DFT results

Within LDA on r²SCAN+rVV10 geometries, an unsupported (001) nanosheet comprising 6 cationic layers of orthorhombic Pca21-ZrO2 (polar axis c, with 1 × (F⁻ added on the positive face and O replaced by F on the negative face) per 27 Å² cell) (remark: not checked against measurements) is found to have a surface energy σ (mean of both faces, relative to the crystal and free HF and H2O at 0 K) of 1.10 J/m², a total energy referenced to the monoclinic (P21/c) bulk crystal and isolated HF and H2O at T = 0 K of 346.2 meV per cation, a parent bulk phase energy with the monoclinic (P21/c) bulk set to zero of 40.1 meV per cation and a vacuum level on the side the polarization points toward minus that on the opposite side of -1.03 eV.
The reaction [C5H4N]* + Ru(dmbd)(CO)3 → [C5H4N]Ru(dmbd)(CO)2* + CO (Ru(dmbd)(CO)3 = tricarbonyl(2,3-dimethylbutadiene)ruthenium) at a full inhibitor layer of pyridine (bound by pyridine → C5H4N* + ½ H2; 4.7 per nm²), less one molecule per cell, on bare Cu(111) surface (1.48 nm² cell, gas at 10 Pa) was studied in transition-state theory on r²SCAN+rVV10 (remark: not checked against measurements; from a constrained structure, not a true saddle; with estimated vibrations), where its log10 of the prefactor of the reaction from the adsorbed state in s⁻¹ at 250 °C equals 11.1 and its log10 of the rate constant from the adsorbed state in s⁻¹ at 250 °C equals -27.5.
Within HSE06 (relaxed in HSE06) + transition-state theory with r²SCAN prefactors, oxygen vacancy (V_O) in amorphous InGaZnO4 quenched at 3 K/ps (168-atom sample no. 2) (remark: a learned potential made the glass; not checked against measurements; corrected for the glass's own relaxation) is found to have a log10 of the defect diffusion coefficient in cm²/s at 100 °C, with the Fermi level at the CBM and trapping at charge 0 of -20.3, a log10 of the defect diffusion coefficient in cm²/s at 200 °C, with the Fermi level at the CBM and trapping at charge 0 of -15.9, a log10 of the defect diffusion coefficient in cm²/s at 300 °C, with the Fermi level at the CBM and trapping at charge 0 of -13.0 and a log10 of the defect diffusion coefficient in cm²/s at 400 °C, with the Fermi level at the CBM and trapping at charge 0 of -11.0.
Within transition-state theory on PBE0-D3(BJ), the gas-phase reaction GeH3(OEt) → GeH2 + EtOH (remark: not checked against measurements) is found to have a log10 k∞ (s⁻¹) at 200 °C of -11.4, a log10 k∞ (s⁻¹) at 300 °C of -7.0 and a log10 k∞ (s⁻¹) at 400 °C of -3.9.
F_Se in free-standing monolayer GaSe was studied in r²SCAN+rVV10+SOC (remark: such values missed their lab check), where its trap level E_t − E_v (0/+1) equals 1.20 eV, its trap depth E_c − E_t (0/+1) equals 1.37 eV, its vacuum-aligned ε(+1/0) equals -4.86 eV, its trap level E_t − E_v (-1/0) equals 1.63 eV, its trap depth E_c − E_t (-1/0) equals 0.94 eV and its vacuum-aligned ε(0/-1) equals -4.43 eV.
A Ga atom (bonded to 4 O; 3.94 Å from the defect) at interstitial H (charge -1; as H on metal; nearest metals Ga at 1.8 Å, In at 2.0 Å, In at 2.7 Å, In at 3.0 Å and Ga at 3.0 Å) in a-InGaZnO (In:Ga:Zn = 2:2:1) was studied in HSE06 on r²SCAN geometries (remark: such values missed their lab check; a learned potential made the glass; usually not the lowest form at this charge), where its C_Q(⁷¹Ga) equals 12.7 MHz.
interstitial oxygen in amorphous indium gallium oxide (In:Ga = 1:2) (charge 0, as a peroxide ion, with O bonded to Ga at 1.83 Å, In at 2.26 Å, and O bonded to In at 2.14 Å, In at 2.45 Å) was studied in r²SCAN (remark: a learned potential made the glass), where its O–O bond length equals 1.498 angstrom, its ω_max of the defect (harmonic, host fixed) equals 849 cm-1 and its mean QTAIM charge of those O atoms equals -0.70 e.
As measured, NiAl (CsCl structure (B2), Pm-3m) has a work function of 4.81 eV ((110) face, photoemission low-energy cutoff). The (111) surface of NiAl (space group Pm-3m) (outer planes as cut: Al/Ni/Al/Ni at depths of 0.0/0.8/1.7/2.5 Å) was studied in optB88-vdW//rev-vdW-DF2 (remark: not checked against measurements), where its WF equals 4.52 eV.
Within PBEsol on HSE06 geometries, an interstitial H atom next to C substituting for Al in sapphire (alumina) (charge -1, spin 1/2, about C1 symmetry, nucleus: Al with 6 O at 1.83 to 2.02 Å, 2.94 Å from the atom with the most spin) (remark: this charge is never the stable one; the isotropic part lacks core polarization) is found to have an isotropic ²⁷Al HFCC of 9.34 MHz and a ²⁷Al anisotropic hyperfine constant b (A∥ = a + 2b) of 1.07 MHz.
an isolated neutral S–Nb atom pair (lowest electronic state found, classical scattering by the repulsive part of the potential, by centre-of-mass energy) was studied in scalar-relativistic ωB97M-V (remark: not checked against measurements), where its σ_m at 100 eV equals 3.88 Å², its σ_m at 300 eV equals 2.37 Å², its σ_m at 1000 eV equals 1.17 Å² and its σ_m at 3000 eV equals 0.562 Å².
Pt substituting for Si in 4H-silicon carbide (on the hexagonal site of Si, net spin 2 μB at charge 0 and 3 μB at charge -1) was studied in HSE (remark: the spin is unsure; such values missed their lab check), where its FWHM at 0 K of the luminescence from electron capture by a centre of charge 0 equals 0.37 eV and its PL FWHM (0 K, hole capture, initial charge -1) equals 0.33 eV.
Within RPBE on rescaled r²SCAN geometries, B trapped at a vacancy of Al in scandium trialuminide (Al3Sc) (space group Pm-3m) (B next to 4 Al and 4 Sc, including the vacancy's formation, B taken from B2H6 with release of H2, removed Al referred to the pure element) (remark: not checked against measurements) is found to have a solution energy without ZPE correction of 2.36 eV and a ZPE-corrected solution energy (ZPE from r2SCAN) of 1.98 eV.
A Te-vacancy complex in diamond cubic silicon (net spin 1 μB at charge -1 and 0 μB at charge -2) was studied in HSE (remark: it has rearranged away from the named sites; one vibration describes it poorly; such barriers missed their lab check, and real ones can be far lower), where its electron capture barrier E_b (classical, CCD, initial charge state q = -1) equals 0.07 eV and its ΔE_b for e⁻ capture (Marcus), initial charge state -1 equals 0.04 eV.
Within harmonic transition-state theory on RPBE//rev-vdW-DF2, SiHI2(ads) → SiI2(ads) + H(ads) on Si-terminated NbSi2(10-12) (remark: the surface itself rearranges) is found to have a log10 of the reverse rate constant in s⁻¹ at 300 °C, per site at unit coverages of 8.6.
Within ωB97M-V/SMD//B3LYP-D4 with no outer waters, the aqueous species Zn(C4H5O6)(H2O)4⁺ (octahedral, singlet, ligand bound by 1 alcohol OH and 1 carboxyl O, protonated at alcohol O, carboxyl O and coordinated alcohol O; ligand, in any protonation state: L-tartrate) is found to have a Wiberg bond index (WBI) for Zn–O(carboxyl) of 0.14, a Wiberg bond order from Zn to the ligand's alcohol OH of 0.09, a min. Zn–O(aqua) Wiberg bond order (WBO) of 0.10 and a Zn–H₂O Wiberg bond order (highest value) of 0.11.
the gas-phase dissociative electron attachment e⁻ + TiF2(NMe2) → TiF2 + NMe2⁻ was studied in PBE0-D3(BJ)//ωB97X-D3(BJ) (remark: not checked against measurements), where its thermodynamic threshold energy at 0 K equals 3.18 eV.